DFT results

* rutile GeO2 (P42/mnm), started as rutile: DFT-PBE (remark: doubtful) theoretical electronic band gap 1.36 eV [experiment: band gap 4.68 eV (rutile)]
* WP2 (C2/m): DFT-PBE average volume per atom 14.8 Å³/atom [experiment: volume 14.60 Å³/atom (diffraction)]